Computed values

Q: What does DFT-r2SCAN give for the (100) surface of Ti₈Si (I4/mmm) (4.3 Å film)?
A: The mean density of states in a window of roughly ±0.2 eV centred on E_F is 1.210 states/eV per atom.

Task: estimate the DFT-PBEsol result for a P atom occupying an O lattice site (site 1 of 3) in hexagonal perovskite Ta₄Ba₅O₁₅ (1 in 15) (remark: doubtful).
Answer: net spin magnetisation per cell 0.125 Bohr magnetons and max. atomic spin moment m_s 0.058 Bohr magnetons

Task: estimate the DFT-HSE06 result for Gd2Ti2O7 (Fd-3m).
Answer: theoretical widest band gap in the vicinity of the Fermi level 4.451 eV, theoretical E_LUMO − E_HOMO 4.451 eV and max. atomic spin moment m_s 6.906 Bohr magnetons
In the lab, it shows a band gap of 3.5 eV (cubic pyrochlore) and an ordered moment of 6.7 μB (for Gd, give or take 0.1, the largest, on the ordered three quarters of sites, at 0.03 K, by neutron diffraction, on a powder).

Q: What does DFT-HSE06 give for a neutral Pd vacancy (next to 2 Mg, 2 Mo and 8 Pd) in MgMoPd6 (P4/mmm) (32-atom cell)?
A: The mean density of states in a window of roughly ±0.4 eV centred on E_F is 0.356 states/eV per atom.

Q: What does DFT-r2SCAN give for Ag2CdGeTe4 (I-4)?
A: The theoretical widest band gap in the vicinity of the Fermi level is 0.537 eV and the theoretical E_LUMO − E_HOMO is 0.352 eV.

Q: What does rVV10 give for a freestanding sheet of MoZrPdSe₆ (Cm) (2 layers)?
A: The cleavage energy E_cl is 0.51 J m⁻².

Task: estimate the PET-OMat-S (machine-learned potential) result for Zn₂Ni₃Hf (P-3m1).
Answer: elastic stiffness coefficient c11 224.8 GPa, elastic stiffness coefficient c12 120.1 GPa, elastic stiffness coefficient c13 103.1 GPa, elastic stiffness coefficient c33 237.1 GPa and elastic stiffness coefficient c44 21.35 GPa

Q: What does r2SCAN+rVV10 give for a Co atom occupying a Fe lattice site (site 2 of 2) in SnTlFe₂O₆ (R3) (1 in 8)?
A: The max. atomic spin moment m_s is 3.890 Bohr magnetons.

Task: estimate the DFT-HSE06 result for a Se atom occupying an I lattice site in a sheet of SrHI (1 in 8).
Answer: theoretical widest band gap in the vicinity of the Fermi level 3.147 eV, theoretical E_LUMO − E_HOMO 1.574 eV and net spin magnetisation per cell 1 Bohr magnetons

Q: What does r2SCAN+D4 give for BeMg2TeSeS (Cm)?
A: The formation energy referenced to the Cm phases of BeMg₂Te₂Se and BeMg₂SeS₂ is -15.89 meV/atom.

Task: estimate the PET-OMAD-S+D3(BJ) (machine-learned potential) result for AlGa4P2As3 (Cm).
Answer: longitudinal sound speed in the polycrystalline material 5.265 km/s, isotropic aggregate V_S 2.937 km/s and Debye characteristic temperature from elastic data 352.7 K

Q: What does MACE-MPA-0 (machine-learned potential) give for a neutral Ba-on-Sr antisite (site 2 of 2) in ordered Ba₀.₂₅Sr₀.₇₅S (Cmmm) (48-atom cell, from the pure elements)?
A: The ΔE_f is 0.15 eV.

Task: estimate the r2SCAN+SOC result for Ca2RhPt3Si4 (P-4m2).
Answer: mean density of states in a window of roughly ±0.4 eV centred on E_F 0.386 states/eV per atom

Q: What does GFN1-xTB (tight binding) give for Ge₅Si₇ (Pm)?
A: The theoretical widest band gap in the vicinity of the Fermi level is 0.288 eV and the theoretical E_LUMO − E_HOMO is 0.288 eV.

Task: estimate the HSEsol result for the (010) surface of ordered In₀.₅Al₀.₅P₀.₂₅Sb₀.₇₅ (Cm) (8.7 Å film).
Answer: theoretical E_gap 1.48 eV

Q: What does DFT-PBEsol give for the (101) surface of AlRu₂Sc₃ (P4/mmm) (9.2 Å film)?
A: The mean density of states in a window of roughly ±0.2 eV centred on E_F is 0.772 states/eV per atom.

Task: estimate the OFR2 result for a neutral vacancy on the Pt sublattice (8-fold site) in Pt₃ZrCa₂Ge₄ (P-4m2) (30-atom cell, from the pure elements) (remark: doubtful: it includes the strain energy of another functional's geometry).
Answer: ΔE_f 2.64 eV

Q: What does DFT-r2SCAN give for a neutral Mg-on-Sn antisite (site 1 of 2) in Mg5AgSn4 (P4/mmm) (40-atom cell, from the pure elements) (remark: doubtful)?
A: The ΔE_f is -0.11 eV.

Q: What does DFT-r2SCAN give for a neutral vacancy on the In sublattice (site 2 of 4) in AlIn₂As₂Sb (P1) (24-atom cell)?
A: The theoretical E_LUMO − E_HOMO is 0.000 eV.

Task: estimate the DFT-r2SCAN result for the (110) surface of Ag₂Nb₃ (I4/mmm) (9.5 Å film).
Answer: mean density of states in a window of roughly ±0.2 eV centred on E_F 0.653 states/eV per atom

Q: What does HISS give for a (100) film of BeZn2Te3 (about 8 Å thick ({110} on the underlying cubic axes), with Se for the outermost Te)?
A: The theoretical E_gap is 3.03 eV.

Task: estimate the MS-PBEl result for the (110) surface of BiPdCa (F-43m) (9.5 Å film).
Answer: workfunction 3.38 eV

Q: What does r2SCAN+rVV10 give for the (100) surface of LaCoIrGe2 (I-4m2) (8.2 Å film)?
A: The workfunction is 4.12 eV.

Task: estimate the SCAN+rVV10 result for the (100) surface of Pd₂YGe₂ (I4/mmm) (8.4 Å film).
Answer: mean density of states in a window of roughly ±0.2 eV centred on E_F 0.537 states/eV per atom